First-principles data

crystal & space group & theory & result & expt. \\
\hline
orthorhombic MnPdGe & Ima2, No. 46 & r2SCAN & largest atomic moment 3.95 μB; magnetisation 0.95 T; size of the spin polarisation at Fermi level 14 % & MnPdGe (P-62m): saturation moment per atom = 1.167 μB (powder, 6 K, saturation magnetization) \\
tetragonal KMnTe$_2$ & I$\bar{4}$m2, No. 119 & PBE & largest atomic moment 3.83 μB; magnetisation 0.35 T; size of the spin polarisation at Fermi level 100 %; lead of parallel spins over the best other order 61 meV per magnetic atom & - \\